Calculated properties

Mo2WRu4Co (space group C2/m) by PET-MAD-S 1.6 (machine-learned potential) -> volume 14.0 Å3/atom
monoclinic Li5SbO5 (space group C2/m), with the lattice vectors of Li5BiO5 by HSE06+BSE -> binding energy E_bind of the lowest momentum-direct exciton 1.114 eV, RI at 589 nm (incl. excitons) 1.887
orthorhombic ScMnPb (space group Pnma) by DFT-PBEsol -> volume 20.2 Å3/atom
trigonal W3Co4Ag (space group P3m1), with the lattice vectors of Ti3Co4Ag by DFT (r2SCAN) -> D(E) averaged from about 0.2 eV below to about 0.2 eV above E_F 0.866 states/eV per atom, spin polarization ratio near the Fermi energy -43.37 %, largest local magnetic moment (spin contribution) 1.947 Bohr magnetons
Ti3Co5Al4 (space group Pmm2), +4.5% biaxial strain in the (010) plane by DFT-PBEsol -> volume 13.3 Å3/atom
La2C2P4ClF (space group Pm) by DFT (r2SCAN) (remark: doubtful: the gap is so narrow that the bands may be inverted) -> hole effective mass (harmonic mean over directions) 0.298 m0
trigonal ordered Cd0.5Hg0.5Se0.5Te0.5 (space group P3m1) by Stillinger-Weber (force field) -> volume 30.8 Å3/atom
monoclinic V8CrTa (space group C2/m) by MACE-MPA-0 (machine-learned potential) -> polycrystalline shear modulus in the Voigt-Reuss-Hill approximation 39.42 GPa, isotropic Young's modulus in the Voigt–Reuss–Hill (VRH) scheme 110.5 GPa, Poisson's ratio (Hill) 0.401, longitudinal sound speed in the polycrystalline material 5.545 km s⁻¹, aggregate shear-wave velocity V_S 2.250 km s⁻¹, Debye temperature Θ_D from the average sound velocity 317.3 K
Si6CSn4Ge (space group P1), -1.5% biaxial strain in the (010) plane, other dimensions held by hybrid DFT (HSE06) -> theoretical energy gap 0.34 eV
triclinic C4N5S3 (space group P-1), 2 GPa by r²SCAN+D3(BJ) -> longest N–neighbour distance in the first coordination sphere 1.623 Å, relative change in volume ΔV/V_0 -8.577 %
orthorhombic AgGaO2 (space group Pna2_1) by PET-OMat-S (machine-learned potential) -> volume 14.2 Å3/atom; vs experiment: volume = 13.59 Å³/atom (293 K, diffraction)
orthorhombic CoPd3 (space group Cmmm) by hybrid DFT (HSE06) -> magnetic moment 0.79 μB per atom; vs experiment: CoPd3 (phase not stated): saturation moment per atom = 0.85 μB (extrapolated to 0 K and infinite field, magnetic induction)